DFT-r2SCAN gives NbVO4 in #60 a ΔH_f of -2.81 eV/atom. DFT-r2SCAN gives W3P in I-42m a magnetization M of 0.00 μB/atom. r2SCAN+DMFT at 600 K with a fixed double counting, paramagnetic gives Fe4Ni in Fmmm a paramagnetic DMFT band gap of 0.0 eV, a maximum instantaneous local moment along a single axis (DMFT) of 2.44 Bohr magnetons and a maximum single-axis long-lived local moment of the paramagnetic phase from DMFT of 1.97 Bohr magnetons. the RPA on formation and cohesion (on r2SCAN's orbitals) predicts that C4H4N2 in #58 has an energy of formation from the elements within the RPA of 0.11 eV/atom and an atomisation energy per atom within the random phase approximation (RPA) of 4.61 eV/atom. PBEsol+DMFT at 600 K with a fixed double counting, paramagnetic predicts that Mn3FeGe2 in #38 (double counting: fixed, bands: pbesol, kelvin: 600) has a paramagnetic DMFT band gap of 0.0 eV, a maximum single-axis long-lived local moment of the paramagnetic phase from DMFT of 3.28 Bohr magnetons and a maximum instantaneous local moment along a single axis (DMFT) of 3.49 Bohr magnetons. r2SCAN+rVV10 predicts that Bi2Sn2Te2S3 in #164 has a G of 22 GPa and a Young's modulus of elasticity of 55 GPa. DFT-r2SCAN predicts that Ti3S in Cmcm (no spin) has a calculated E_gap of 0.00 eV. Experiment gives Ti3S (phase not stated) a band gap of 0 eV (metallic, no gap). DFT-r2SCAN predicts that YTiO3F in #12 has a crystallographic density D_x of 4.16 g/cm^3, a formation energy ΔE_cp relative to the most competing phases of 38 meV atom⁻¹ and a cohesive energy of 6.78 eV/atom. G0W0 from r2SCAN gives C13H9N5Cl2 in P-1 a calculated minimum direct gap minus fundamental gap from G0W0, excluding exciton binding of 0.09 eV. the RPA on formation and cohesion (on r2SCAN's orbitals) gives Ti2SiN in #194 an atomisation energy per atom within the random phase approximation (RPA) of 5.80 eV/atom. r2SCAN+U predicts that Ca8Zn3CoSi8O28 in #81 has a crystallographic density D_x of 3.40 g/cm^3 and a formation energy ΔE_cp relative to the most competing phases of 9 meV atom⁻¹. DFT-HSE06 predicts that YCuSeS in #156 has a calculated direct gap E_g^dir of 2.78 eV and a calculated E_g^SOC of 2.14 eV. r2SCAN+DMFT at 600 K with a fixed double counting, paramagnetic predicts that L12 CrPt3 in Pm-3m has a paramagnetic DMFT band gap of 0.0 eV, a maximum instantaneous local moment along a single axis (DMFT) of 3.70 Bohr magnetons and a maximum single-axis long-lived local moment of the paramagnetic phase from DMFT of 3.44 Bohr magnetons. r2SCANh predicts that P2-NaCoO2 has a magnetization M of 0.00 μB/atom. DFT-r2SCAN predicts that Li4WO5 in #79 has a crystallographic density D_x of 5.49 g/cm^3, a formation energy ΔE_cp relative to the most competing phases of 31 meV atom⁻¹ and a cohesive energy of 5.20 eV/atom. r2SCAN+D4 predicts that C2H6Se2 in #43 has a V/N of 12.5 Å^3/atom. DFT-HSE06 gives W3MoS8 in #187 a calculated direct gap E_g^dir of 1.87 eV. As measured, Mo0.25W0.75S2 (alloy, P63/mmc) has a band gap of 2.27 eV (1 layer, 300 K, scanning tunnelling spectroscopy). DFT-r2SCAN gives Zn3In2O6 in #1 a crystallographic density D_x of 6.26 g/cm^3, a formation energy ΔE_cp relative to the most competing phases of 42 meV atom⁻¹ and a cohesive energy of 4.08 eV/atom. DFT-r2SCAN gives Sr3MnTiO7 in #107 a crystallographic density D_x of 5.30 g/cm^3, a formation energy ΔE_cp relative to the most competing phases of 11 meV atom⁻¹ and a cohesive energy of 5.81 eV/atom. DFT-r2SCAN predicts that Sr3P14 in #14 has a magnetization M of 0.00 μB/atom. DFT-r2SCAN predicts that Ba6N3Br2F in C2/m has a crystallographic density D_x of 5.22 g/cm^3, a formation energy ΔE_cp relative to the most competing phases of 51 meV atom⁻¹ and a cohesive energy of 4.08 eV/atom. DFT-HSE06 predicts that MgVF5 in C2/c has an average altermagnetic spin splitting (HSE06) of 0.012 eV. DFT-r2SCAN gives NbFeGe in P-62m a bulk modulus B of 173 GPa. r2SCAN+rVV10 predicts that Mg2SeS in #166 has a magnetization M of 0.00 μB/atom. G0W0 from r2SCAN predicts that LuBi3O6 in #148 has a lowest direct QP gap from one-shot GW starting from r2SCAN of 3.86 eV and a direct QP gap minus fundamental QP gap (G_0W_0 from r2SCAN) of 0.12 eV. DFT-HSE06 predicts that Cr5O12 in #60 has a magnetization M of 0.00 μB/atom. DFT-r2SCAN gives the Cr3MnAl2 (001) surface in #99 a specific surface energy of 1.80 J/m^2. PBEsol+DMFT at 600 K with a fixed double counting, paramagnetic gives Ti2In2N in #164 (double counting: fixed, bands: pbesol, kelvin: 600) a paramagnetic DMFT band gap of 0.0 eV, a m*/m_band (DMFT) of 1.14, a Sommerfeld constant per formula unit calculated within DMFT of 12.0 mJ/(mol K²), a maximum single-axis long-lived local moment of the paramagnetic phase from DMFT of 0.15 Bohr magnetons and a maximum instantaneous local moment along a single axis (DMFT) of 1.58 Bohr magnetons. the RPA on the volume (on r2SCAN's orbitals) predicts that CaAu6Bi2 in P3m1 has a RPA equilibrium volume of 21.05 Å^3/atom. DFT-r2SCAN gives C15 CaAl2 in #227 a crystallographic density D_x of 2.47 g/cm^3, a formation energy ΔE_cp relative to the most competing phases of -31 meV atom⁻¹, a cohesive energy of 3.46 eV/atom and a density of states at the Fermi energy of 0.41 per eV per atom. In experiments on it, the density is 2.405 g/cm³ (X-ray density). DFT-r2SCAN predicts that breithauptite (NiSb) has a ΔH_f of -0.26 eV/atom. When NiSb (P63/mmc) is measured, the formation enthalpy is -20 kcal/mol (298 K). DFT-r2SCAN predicts that Na3BrCl2 in #164 has a V/N of 23.4 Å^3/atom.